Computed values

compound & space group & method & result & measured \\
\hline
Sn$_3$Te$_2$Se & Immm & r2SCAN+rVV10 & heat of formation -0.32 eV per atom & - \\
Ag$_8$Te & I4/mmm & r2SCAN meta-GGA & unscreened Drude ħω_p 4.77 eV; −Re(ε)/Im(ε) at a wavelength of 633 nm 0.85; absorptance averaged over the solar spectrum in the opaque limit 34 %; daylight transmittance of a 10 nm film 33 %; hyperbolic bandwidth 0.00 eV; average interband dielectric loss factor ε″ over the 800–2500 nm band 40 & - \\
Ag$_2$GaSn & P4/mmm & r2SCAN meta-GGA & lightness (L*) 88; a* 1; CIELAB yellow-blue coordinate b* 1; chroma (C*$_{ab}$) 1 & - \\
RaMn$_2$Sb$_2$ & I4/mmm & r2SCAN+rVV10 & electron band mass 0.45 m_0 & - \\
Ti$_2$Fe$_2$IrPtAl$_2$ & P-4m2 & r2SCAN meta-GGA & average QTAIM charge of Ti 1.48 e; average QTAIM charge of Fe -0.61 e; average QTAIM charge of Ir -2.92 e; average QTAIM charge of Pt -2.67 e; average QTAIM charge of Al 1.92 e & - \\
CaNi$_3$Zn$_2$ & P6/mmm & r2SCAN meta-GGA & ω$_p$ 4.81 eV; square root of the mean-square Fermi velocity 4.91 ×10⁵ m/s; interconnect figure of merit ρλ 11.3 ×10⁻¹⁶ Ω m²; minimum plasma energy ħω_p 3.27 eV; ω$_p$,max 6.92 eV; ρ$_{0λ}$ along the best axis 6.60 ×10⁻¹⁶ Ω m² & - \\
C$_{18}$H$_{16}$ & P2$_1$/c & r2SCAN+rVV10 & electron band mass 5.60 m_0 & - \\
Ba$_2$Ag$_3$In$_2$ & Cmcm & r2SCAN meta-GGA & per-atom electron population of the occupied In(5p) states 2.5; DOS-weighted average of E − E$_F$ over occupied In 5p states -2.28 eV & - \\
CeRh2Sn & Amm2 & r2SCAN meta-GGA & average interband dielectric loss factor ε″ over the 800–2500 nm band 31 & - \\
WRh3 & P63/mmc & r2SCAN meta-GGA & calculated band gap including spin-orbit coupling 0.00 eV & - \\
TaNbC$_2$ & R-3m & r2SCAN meta-GGA & hyperbolic bandwidth 0.00 eV; average interband dielectric loss factor ε″ over the 800–2500 nm band 20 & - \\
YZrZn$_4$ & Pmmm & r2SCAN meta-GGA & single-crystal elastic constant C11 116 GPa; single-crystal elastic constant C12 60.5 GPa; single-crystal elastic constant C13 65.6 GPa; single-crystal elastic constant C22 196 GPa; single-crystal elastic constant C23 46.7 GPa; single-crystal elastic constant C33 185 GPa & - \\
Am$_4$Ti$_4$O$_9$S$_4$ & Cm & r2SCAN meta-GGA & electronic density of states N(E$_F$) with SO coupling 0.64 per eV per atom & - \\
FePt$_9$Al$_2$ & P4/mmm & r2SCAN meta-GGA & Fe spin moment magnitude (with SOC) 3.61 μ_B & - \\
InSn$_4$Te$_5$ & R-3m & r2SCAN+rVV10 & N(E$_F$) 0.31 per eV per atom & - \\
Rb3Li2F6 & Fmmm & r2SCAN meta-GGA & EFG V$_{zz}$ (Li) -0.03 ×10²¹ V/m² & - \\
BaMg6Sn4 & P-6m2 & r2SCAN meta-GGA & Fermi-level DOS projected onto Ba 5d orbitals (per eV per Ba atom) 0.33; Fermi-level DOS projected onto Sn 5s orbitals (per eV per Sn atom) 0.047; Fermi-level DOS projected onto Sn 5p orbitals (per eV per Sn atom) 0.33 & - \\
LaAlSi & I4$_1$md & r2SCAN meta-GGA & volume per atom 23.0 Å³ per atom & - \\
KPN2 & I-42d & r2SCAN + spin-orbit coupling & hole-band spin splitting 0.00 meV; spin splitting Δ$_{CB}$ 0.00 meV; conduction band spin splitting parameter α$_c$ 0.06 eV Å & - \\
LaTa$_3$O$_9$ & Pnma & r2SCAN meta-GGA & EFG V$_{zz}$ (La) 21.0 ×10²¹ V/m²; electric field gradient asymmetry η at the lanthanum nucleus 0.51; absolute value of eQV_zz/h at the lanthanum nucleus 105 MHz; highest La NQR frequency 21.8 MHz & - \\
Sr$_4$TeS$_3$ & R-3m & r2SCAN+rVV10 & heat of formation -2.35 eV per atom & - \\
CaIr$_2$Al$_3$ & Cmcm & r2SCAN meta-GGA & ρλ along the worst axis 22.1 ×10⁻¹⁶ Ω m² & - \\
Rb$_3$Sr$_2$BiO$_6$ & C2/m & r2SCAN meta-GGA & electron band mass 0.55 m_0 & - \\
dysprosium nickel silicide DyNi10Si2 & P4/nmm & r2SCAN meta-GGA & per-atom electron population of the occupied Dy(5d) states 2.4; DOS-weighted average of E − E$_F$ over occupied Dy 5d states -3.06 eV; per-atom electron population of the occupied Ni(3d) states 8.9; DOS-weighted average of E − E$_F$ over occupied Ni 3d states -2.00 eV; per-atom electron population of the occupied Si(3p) states 3.1; DOS-weighted average of E − E$_F$ over occupied Si 3p states -4.81 eV & - \\
C$_{12}$H$_{10}$CoN$_2$O$_6$ & C2/c & r2SCAN+rVV10 & Bader volume averaged over N sites 12.2 Å³; Bader volume averaged over H sites 4.2 Å³; Bader volume averaged over Co sites 9.2 Å³; Bader volume averaged over C sites 8.5 Å³; Bader volume averaged over O sites 16.2 Å³ & - \\
ScZrFe & C2/m & r2SCAN meta-GGA & Fermi-level DOS projected onto Sc 3d orbitals (per eV per Sc atom) 0.65; Fermi-level DOS projected onto Zr 4d orbitals (per eV per Zr atom) 0.94; Fermi-level DOS projected onto Fe 3d orbitals (per eV per Fe atom) 0.47 & - \\
BaBi$_3$Fe$_3$TiO$_{12}$ & R3 & r2SCAN+U & Fe spin moment magnitude (with SOC) 3.92 μ_B & - \\
Sr4Nb3O10(PO4) & P1 & r2SCAN meta-GGA & Bader volume averaged over Sr sites 16.8 Å³; Bader volume averaged over Nb sites 9.2 Å³; Bader volume averaged over P sites 2.8 Å³; Bader volume averaged over O sites 14.5 Å³ & - \\
NiTiS$_2$ & Pnma & r2SCAN meta-GGA & real part of the dielectric constant at a wavelength of 633 nm 4.5; Im(ε) at 633 nm 15 & - \\
uranium monobismuthide & R-3m & r2SCAN+rVV10 & volume per atom 33.0 Å³ per atom & UBi (Fm-3m): volume 32.22 Å³/atom (diffraction) \\
Y3GaO6 & Cmc21 & r2SCAN meta-GGA & energy separation ΔE to the next valence band 0.10 eV & - \\
CeUBr2Cl4 & Pm & r2SCAN+U & d$_{NN}$(Ce–Cl) 2.92 Å; d$_{NN}$(U–Cl) 2.93 Å; d$_{NN}$(Ce–Br) 3.07 Å; d$_{NN}$(U–Br) 3.08 Å & - \\